{"compound": "TiWGe", "space_group": "P-62m", "system": "-0.5% biaxial strain in the (11-20) plane", "method": "DFT-r2SCAN", "cell volume per atom [Å^3/atom]": 16}
{"compound": "wurtzite aluminum antimonide", "expt.": "AlSb (F-43m): volume 28.86 Å³/atom (diffraction)", "method": "PBE+D3(BJ)", "cell volume per atom [Å^3/atom]": 29}
{"compound": "Bi2SSeTe", "space_group": "R3m", "system": "+1% biaxial strain in the (0001) plane", "method": "PBE+D3(BJ)", "cell volume per atom [Å^3/atom]": 29}
{"compound": "La2ScAlS6", "space_group": "P4/mmm", "method": "DFT-PBEsol", "cell volume per atom [Å^3/atom]": 21}
{"compound": "Al4 Au1 Mn1", "space_group": "I422", "system": "under uniaxial strain of +1.5% in the [001] direction", "method": "DFT-PBE", "cell volume per atom [Å^3/atom]": 16}
{"compound": "ordered In0.5Ga0.5P", "space_group": "P3m1", "method": "DFT-PBEsol", "cell volume per atom [Å^3/atom]": 23}
{"compound": "CoPt2NiSi4", "space_group": "Pm", "method": "PET-OMat-S (machine-learned potential)", "cell volume per atom [Å^3/atom]": 14}
{"compound": "Ba1 Ca1 I1 N1", "space_group": "Pmm2", "system": "pressure: 2 GPa", "method": "DFT-PBE", "cell volume per atom [Å^3/atom]": 33}
{"compound": "C1 Si7", "space_group": "Amm2", "method": "PET-OMat-S (machine-learned potential)", "cell volume per atom [Å^3/atom]": 18}
{"compound": "C1 Mo2 Nb2 P3", "space_group": "P3m1", "method": "rev-vdW-DF2", "cell volume per atom [Å^3/atom]": 14}
{"compound": "Al2 As2 In1 Sb1", "space_group": "Imm2", "method": "DFT-PBEsol", "cell volume per atom [Å^3/atom]": 27}
{"compound": "Ba2 O9 Sr1 Ti3", "space_group": "Cmmm", "system": "(001) plane strained biaxially by +0.5%", "method": "rigid-ion Morse (force field)", "cell volume per atom [Å^3/atom]": 13}
{"compound": "C1 Mo2 Si1", "space_group": "R-3m", "method": "PET-OMat-S (machine-learned potential)", "cell volume per atom [Å^3/atom]": 13}
{"compound": "F4 Sc1 Tl1", "space_group": "P4/mmm", "system": "under uniaxial strain of +3% in the [001] direction", "method": "DFT (LDA)", "cell volume per atom [Å^3/atom]": 17}
{"compound": "Re1 Se6 Sn1 Zr1", "space_group": "P3m1", "method": "rev-vdW-DF2", "cell volume per atom [Å^3/atom]": 24}
{"compound": "Nb3 W1", "space_group": "R-3m", "method": "DFT-PBE", "cell volume per atom [Å^3/atom]": 17}